First-principles data

* Al<sub>2</sub>MoTi<sub>5</sub> (Amm2, orthorhombic): r2SCAN meta-GGA theoretical band gap 0.00 eV
* hexagonal FeCuO<sub>2</sub>: r²SCAN+U bulk modulus 161 GPa; vs lab value: FeCuO2 (R-3m): bulk modulus = 148 GPa (powder, high-pressure X-ray diffraction)
* Co3MnO4 (Pmn21): r²SCAN+U density 5.04 g/cm³
* Co<sub>3</sub>CuO<sub>4</sub> (C2, monoclinic): r²SCAN+U magnetisation 0.00 T, lead of parallel spins over the best other order -47 meV per magnetic atom
* Al<sub>2</sub>CuAgS<sub>4</sub> (I-4, tetragonal): r2SCAN meta-GGA energy above competing phases 15 meV/atom
* Mn3Pd4Te4 (P-43m): r2SCAN meta-GGA formation energy -0.45 eV per atom
* V<sub>4</sub>Nb<sub>2</sub>O<sub>9</sub> (P1, triclinic), (101) facet: r2SCAN meta-GGA surface energy 1.51 J/m²
* Ga<sub>2</sub>Mo<sub>2</sub>C (P6<sub>3</sub>/mmc, hexagonal): r²SCAN+DMFT at 600 K with a fixed double counting magnetic ions' share of the states at the poorer edge of the gap by DMFT, taken as 0 if there is no gap or a wide band sets it 0.00 %
* NbNi<sub>2</sub>Si (Pmn2<sub>1</sub>, orthorhombic): r2SCAN meta-GGA density 7.84 g/cm³, energy above competing phases 81 meV/atom, cohesive energy 5.65 eV/atom, states at Fermi level 0.57 per eV per atom
* hexagonal Mn<sub>3</sub>Ge (P6<sub>3</sub>/mmc, hexagonal), (11-20) facet: r2SCAN meta-GGA work function 3.98 eV
* Fe<sub>2</sub>Ti<sub>4</sub>Mg (I4/mmm, tetragonal), double counting: fixed, bands: r2scan, kelvin: 600: r²SCAN+DMFT at 600 K with a fixed double counting magnetic ions' share of the states at the poorer edge of the gap by DMFT, taken as 0 if there is no gap or a wide band sets it 0.00 %
* IrRhRuV (Pmmm, orthorhombic): r2SCAN meta-GGA magnetic moment 0.00 μB per atom
* Ga7B3 (Im-3): r2SCAN meta-GGA formation energy 0.24 eV per atom
* Ga<sub>4</sub>FeCu<sub>3</sub>O<sub>9</sub> (P-6m2, hexagonal): r²SCAN+U magnetisation with spins free to turn 0.00 T, net moment per magnetic atom with spins free to turn 0.00 μB
* ZnBeRuLa (Pmma, orthorhombic): r²SCAN+rVV10 formation energy -0.25 eV per atom
* SiTeSe (P21/c): r²SCAN+rVV10 density 4.31 g/cm³, energy above competing phases 1 meV/atom, cohesive energy 3.63 eV/atom
* Sc2CrN3 (P-3m1), compare: elements: DFT-LDA volume in LDA 9.77 Å³ per atom, formation energy in LDA -1.789 eV per atom, largest moment on an atom in LDA 1.78 μB
* Ni<sub>2</sub>CoV<sub>3</sub>Si<sub>3</sub> (Amm2, orthorhombic), double counting: fixed, bands: pbesol, kelvin: 600: PBEsol+DMFT at 600 K with a fixed double counting, paramagnetic paramagnet's gap by DMFT 0.0 eV, mass enhancement by DMFT 1.77, electronic heat capacity coefficient γ by DMFT, per formula unit 46.1 mJ/(mol K²), paramagnet's largest lasting local moment along one axis by DMFT 0.82 μB, largest instantaneous local moment along one axis by DMFT 2.03 μB
* Mn<sub>3</sub>Th<sub>2</sub>LaC<sub>6</sub> (Amm2, orthorhombic): r2SCAN meta-GGA bulk modulus 146 GPa
* ErEuCe<sub>3</sub>N<sub>5</sub> (P2<sub>1</sub>/m, monoclinic): r2SCAN meta-GGA (remark: 4f moments left out; the magnetic order is undecided) magnetic moment 0.85 μB per atom
* Bi2CuGaO6 (R3): HSE06 hybrid DFT theoretical least direct gap 1.60 eV, density 8.95 g/cm³
* MgCdO2 (R-3m): r2SCAN meta-GGA formation energy -2.06 eV per atom
* MnInAlSe4 (I-4): r²SCAN+rVV10 volume 26.4 Å³ per atom
* HfPdBi<sub>2</sub>Se<sub>6</sub> (P2<sub>1</sub>, monoclinic): r²SCAN+rVV10 density 7.58 g/cm³, energy above competing phases 77 meV/atom, cohesive energy 3.92 eV/atom